## Hf3MoCN3 in Amm2
r²SCAN results
energy of formation: -1.38 eV/atom

## triclinic Cl₃I₃In₂Pb in P1, no. 1
PBEsol results
volume: 34.6 Å³/atom

## tetragonal AgFeS₂ (silver iron sulfide) in I4̄, no. 82
PBEsol results
largest spin moment on one atom: 2.800 μB

## tetragonal AgLuO₂Y in I4mm, no. 107
HSE06 results
remark: without LO-TO splitting
top optical phonon: 537 cm-1

## HfZrCu2 in P4mm
vdW-DF3-opt2 results
volume: 16.7 Å³/atom

## AuIn2 in Fm-3m, +0.5% biaxial strain in the (110) plane
LDA results
volume: 23.0 Å³/atom
expt.: unstrained AuIn2 (Fm-3m): volume = 22.91 Å³/atom (diffraction)

## Nb2W5 in R-3m, +1% biaxial strain in the (0001) plane
rev-vdW-DF2 results
density of states within about 0.2 eV of the Fermi level: 0.399 states/eV per atom
energy relative to the unstrained cell: 4.133 meV/atom
mean in-plane stress, positive in tension: 4.137 GPa

## Zr2GaC in R-3m
PBEsol results
bulk modulus: 136 GPa